Simulation summary

With DFT (PBEsol), we obtain for Pb4Te3S [Pm-3m] a calculated electronic band gap of 0.0 eV.
With PBE0, we obtain for AlIn2ScN4 [Cmmm] a calculated electronic band gap of 2.9 eV.
Calculations on AlCuAg [F-43m] with r2SCAN meta-GGA yield a θ_D from elastic constants of 155.9 K.
With DFT (PBEsol), we obtain for B20 RuSi a calculated minimum vertical band gap of 0.317 eV. Measurements on it find a band gap of 0.31 eV (activated resistivity).
With GW (G₀W₀@PBE), we obtain for zinc-blende ZnSe [F-43m] (+1% biaxial strain in the (001) plane) a calculated minimum vertical band gap of 2.290 eV. Measurements on unstrained ZnSe (sphalerite, F-43m) find a band gap of 2.58 eV (at Γ).
Calculations on AlB2-type ZrB2 with DFT (PBEsol) yield a volume per atom of 10 Å³/atom. When it is measured, the volume is 10.18 Å³/atom (diffraction).
Calculations on Cr [Im-3m] with DFT-LDA yield an average DOS within approximately ±0.4 eV of the Fermi level of 0.736 states/eV per atom.
With SCAN, we obtain for Sn2SbAs [P4/mmm] a calculated electronic band gap of 0.0 eV.
With DFT (PBEsol), we obtain for Nb2TiN3 [P-6m2] (at the lattice parameters of TiW2N3) an intrinsic resistivity at 300 K of 27 uOhm cm.
Calculations on Al3PAs2 [P3m1] with DFT-LDA yield a directionally averaged hole effective mass (harmonic mean) of 0.269 mₑ.
With HSE06@PBE, we obtain for PbF2 [Fm-3m] a calculated electronic band gap of 5.7 eV. Measurements on it find a band gap of 5.0 eV (CaF2 type, approximate).
With GLLB-SC, we obtain for InGa3P4 [I-42m] (on the lattice of InGa3As4) a calculated minimum vertical band gap of 1.314 eV.
Calculations on WC-type TaN (+0.75% [1-100] uniaxial strain) with PET-OMat-S (machine-learned potential) yield an E_strained − E_unstrained of 1.088 meV/atom and a uniaxial stress (tension positive) of 4.259 GPa.
Calculations on antifluorite PbMg2 with DFT (PBEsol) yield a B_0 of 39 GPa. Experiment gives PbMg2 (Fm-3m) a bulk modulus of 38.6 GPa (Voigt average from measured stiffnesses).
With PET-OMAD-S (machine-learned potential), we obtain for rock-salt BaO a polycrystalline longitudinal elastic wave velocity v_l of 4.503 km s⁻¹, a v_t (polycrystal) of 2.502 km s⁻¹ and a θ_D from elastic constants of 301.1 K. In experiments on BaO (Fm-3m), the longitudinal speed of sound is 4.528 km/s (rock salt, 296 K, adiabatic, Hill average of single-crystal constants, ultrasonic pulse), the transverse speed of sound is 2.476 km/s (rock salt, 296 K, adiabatic, Hill average of single-crystal constants, ultrasonic pulse) and the Debye temperature is 320 K.
With DFT (PBEsol), we obtain for C15 Mo2Zr [Fd-3m] (+1.2% (001) biaxial strain) a product of resistivity and electron mean free path along the c direction of 11.81 10⁻¹⁶ Ω m², an E_strained − E_unstrained of 3.929 meV/atom and a mean in-plane normal stress in the tension-positive convention of 2.828 GPa.
Calculations on SnSr2 [Pnma] with PBE0@PBE yield a calculated minimum vertical band gap of 0.902 eV.
With GW (G₀W₀@PBE), we obtain for rock-salt CaTe [Fm-3m] (at 4 GPa) a calculated minimum vertical band gap of 3.738 eV.
Calculations on wurtzite ZnO [P63mc] (+1% biaxial strain in the (0001) plane) with DFT (PBE) yield a calculated minimum vertical band gap of 0.717 eV. As measured, unstrained ZnO (wurtzite, P63mc) has a band gap of 3.37 eV.
Calculations on ZnMgSe2 [R-3m] (+2% (0001) biaxial strain) with DFT (PBE) yield an E_strained − E_unstrained of 6.377 meV/atom and a mean in-plane normal stress in the tension-positive convention of 2.547 GPa.
With DFT (PBEsol), we obtain for Al2ZnSe4 [I-4] a Hill shear modulus of 25.66 GPa, a modulus of elasticity (Hill average) of 64.14 GPa, a c11 of 62.67 GPa, a c12 of 30.16 GPa and a c13 of 33.45 GPa.
With DFT (PBEsol), we obtain for rock-salt NaCl (+1.5% (001) biaxial strain) a ρ of 2.171 g cm⁻³, an average nearest-neighbor distance of 2.778 angstrom, a minimum distance from Cl to its nearest neighbors of 2.778 angstrom, a maximum distance from Cl to its first-shell neighbors of 2.836 angstrom and a perpendicular strain ε_⊥ along the (001) normal of -0.592 %. In experiments on unstrained NaCl (rocksalt, Fm-3m), the density is 2.164 g/cm³ (single crystal).
With HSEsol, we obtain for AlGaN2 [P3m1] (at the lattice parameters of InAlN2) a calculated electronic band gap of 2.7 eV.
With rSCAN, we obtain for Mo2Ti4CN [P-3m1] a calculated electronic band gap of 0.0 eV.
Calculations on hexagonal Na3Sb (+2% equibiaxial strain in (0001), other strain components zero) with PET-OMat-S (machine-learned potential) yield an E_strained − E_unstrained of 3.680 meV/atom and a mean in-plane normal stress in the tension-positive convention of 0.930 GPa.
With PET-OMAD-S (machine-learned potential), we obtain for AlTiN2 [P4/mmm] a volume per atom of 9 Å³/atom.
With DFT (PBEsol), we obtain for L12 Ir3Nb an average DOS within approximately ±0.2 eV of the Fermi level of 0.389 states/eV per atom, an average electron speed at the Fermi level of 6.127 10⁵ m/s, a direction-averaged Drude plasma frequency of 5.549 eV and a ρ_0λ averaged over transport directions of 12.17 10⁻¹⁶ Ω m².
With DFT (PBEsol), we obtain for zinc-blende AlP [F-43m] an electron effective mass of 0.31 mₑ.
With GW (G₀W₀@PBEsol), we obtain for antifluorite Li2Se (+0.5% (001) biaxial strain) a calculated electronic band gap of 4.3 eV.
Calculations on zinc-blende BeSe [F-43m] (-2.4% uniaxial strain along [110]) with DFT (PBE) yield a volume per atom of 17 Å³/atom.
With DFT (PBEsol), we obtain for LaSe [Fm-3m] (on the lattice of LaS) a total EPC strength λ of 0.356 and an electron mean free path λ (300 K) of 8.977 nm. Experimentally, unstrained LaSe (Fm-3m) has an electron–phonon coupling constant of 0.42 (by McMillan's formula, quoted in Table S2 with specific-heat data).
With GW (G₀W₀@PBE), we obtain for ZnBeS2 [P3m1] (+3% (0001) biaxial strain) a calculated minimum vertical band gap of 4.558 eV.